DFT results

1. NaTi4Ni3O12 [Im-3]: PBE+U lattice parameter along the a axis 7.457 angstrom
2. tetragonal K$_2$ClBr [No. 123]: DFT-r2SCAN computed band gap 5.37 eV
3. Ti4C3 [R-3m], +1.5% biaxial strain in the (10-10) plane: GFN1-xTB (tight binding) (remark: doubtful: it relaxed to a cell whose proportions differ from the given one's by over 8%) atomic volume 12.5 Å^3/atom
4. monoclinic In$_4$Te$_5$S [No. 8]: DFT-PBEsol electron effective mass m* 0.09 mₑ
5. In$_2$Ga$_2$SSe$_3$, isolated sheet, isotropic in-plane strain of -1.5%: DFT-PBEsol E$_{strained}$ − E$_{unstrained}$ 3.926 meV/atom, average in-plane stress (tensile positive) -1.284 N/m
6. monoclinic Hf$_2$ZrTaSe$_8$ [No. 10], uniaxially strained by -0.5% along [010]: PBE+D3(BJ) (remark: doubtful) electronic density of states near the Fermi level (within about 0.4 eV) 0.273 states/eV per atom
7. trigonal Cd$_2$AsCl [No. 156], (0001) biaxial strain, ε = -2.4%: DFT-PBE atomic volume 30.3 Å^3/atom
8. hexagonal Ti$_5$Ge$_3$ [No. 193], uniaxially strained by -3% along [1$\bar{1}$00]: DFT-PBEsol lattice parameter along the a axis 7.356 angstrom, lattice parameter c 5.167 angstrom, mass density 6.142 g/cm³, avg. NN distance r$_{NN}$ 2.544 angstrom, minimum distance from Ti to its nearest neighbors 2.513 angstrom, longest center-to-vertex distance in the Ti coordination polyhedron 3.274 angstrom [lab value: unstrained Ti5Ge3 (D8_8, P63/mcm): a = 7.56, c = 5.23 Å]
9. cubic LaB$_6$ [No. 221]: DFT-PBE atomic volume 10.2 Å^3/atom [lab value: volume = 10.26 Å³/atom (diffraction)]
10. orthorhombic In$_3$GaP$_4$ [No. 65]: DFT-PBE computed band gap 0.00 eV [lab value: In0.75Ga0.25P (P63mc): band gap = 1.6 eV (nanostructure, 10 K, photoluminescence assigned to band-to-band emission)]
11. tetragonal Pt$_5$InP [No. 123]: DFT-r2SCAN electronic density of states near the Fermi level (within about 0.2 eV) 0.179 states/eV per atom
12. Al3Hf2C2N3 [Imm2]: LAK (remark: doubtful: it includes the strain energy of another functional's geometry) formation energy -0.99 eV per atom
13. PtPdF8 [C2]: RPBE atomic volume 13.7 Å^3/atom
14. HfZrSiGeTe$_8$, isolated sheet: HSE06@PBE computed band gap 1.36 eV
15. GeSSe [P3m1], on the lattice of SnSSe: PBE+D3(BJ) lowest optical phonon frequency at Γ (imaginary shown as negative) 126.2 cm⁻¹
16. γ-CuBr: PET-MAD-S 1.6 (machine-learned potential) atomic volume 22.5 Å^3/atom [lab value: volume = 23.03 Å³/atom (diffraction)]
17. SnPt3SSe7 [P3m1], +1.6% biaxial strain in the (0001) plane: PBE+D3(BJ) strain along the (0001) plane normal -2.556 %
18. trigonal SnPtS$_4$ [No. 156], +1.6% biaxial strain in (0001), no Poisson relaxation: WC computed smallest valence-to-conduction band gap at the same k-point 1.323 eV
19. B2 RuSi: DFT (LDA) polycrystalline shear modulus in the Voigt-Reuss-Hill approximation 121.2 GPa, polycrystalline Young's modulus (Hill) 318.6 GPa, C$_{11}$ 551.3 GPa, C$_{12}$ 154.7 GPa, C$_{44}$ 86.12 GPa, Poisson's ratio from the Hill-averaged bulk and shear moduli 0.315
20. hexagonal InNbC$_2$ [No. 186], (11$\bar{2}$0) biaxial strain, ε = +2.4%: PET-OMat-S (machine-learned potential) atomic volume 16.2 Å^3/atom
21. trigonal NbMoN$_2$ [No. 164], sheared by +3% between the [1$\bar{1}$00] and [0001] axes: DFT-PBEsol avg. NN distance r$_{NN}$ 2.158 angstrom, minimum distance from Nb to its nearest neighbors 2.174 angstrom, longest center-to-vertex distance in the Nb coordination polyhedron 2.223 angstrom
22. tetragonal WS$_3$ [No. 129]: DFT-PBE (remark: doubtful: it relaxed to a cell whose proportions differ from the given one's by over 8%) atomic volume 32.6 Å^3/atom
23. rhombohedral RbAsF$_6$ [No. 148], uniaxially strained by -1.6% along [0001]: HSE06@PBE computed smallest valence-to-conduction band gap at the same k-point 7.671 eV
24. monoclinic Sn$_2$SSe [No. 14]: PET-OMat-S (machine-learned potential) (remark: doubtful: it includes the strain energy of another functional's geometry) energy difference ΔE with respect to the Pmn21 ordered configuration -1.084 meV/atom